Simulation summary

- LiY2Cu2 (P4/mbm): PET-MAD-S 1.6 (machine-learned potential) V/N 21.4 Å³/atom
- Na₂Cs₄SbP (P-6m2): PBEsol V/N 40.1 Å³/atom
- Ge₅SnS₅Se (P3m1): PBEsol V/N 20.4 Å³/atom
- BaNa₄As₂ (R-3m): SevenNet-0 (machine-learned potential) V/N 28.0 Å³/atom
- Sb₄S₃ (R-3m), -1% biaxial strain in the (0001) plane: BEEF-vdW V/N 28.4 Å³/atom
- Au₄Co₄W (Cm): PBEsol V/N 14.0 Å³/atom
- AgPd₅ (C2/m), -2% biaxial strain in the (001) plane: LDA V/N 14.1 Å³/atom
- ZnPdLa₂Sb₂O₂ (P-4m2): MACE-MPA-0 (machine-learned potential) V/N 20.8 Å³/atom
- UBa₂P₂O₁₀ (C2/m): LDA+U V/N 14.7 Å³/atom [experiment: volume = 15.35 Å³/atom (293 K, diffraction)]
- ZrTi3Co2Pb2 (Pm): r2SCAN V/N 18.4 Å³/atom
- mitrofanovite Pt₃Te₄: rev-vdW-DF2 V/N 23.7 Å³/atom [experiment: volume = 23.21 Å³/atom (diffraction)]
- Na₄C₄P₃N (Fmm2), C2 order: HSE06 V/N 23.5 Å³/atom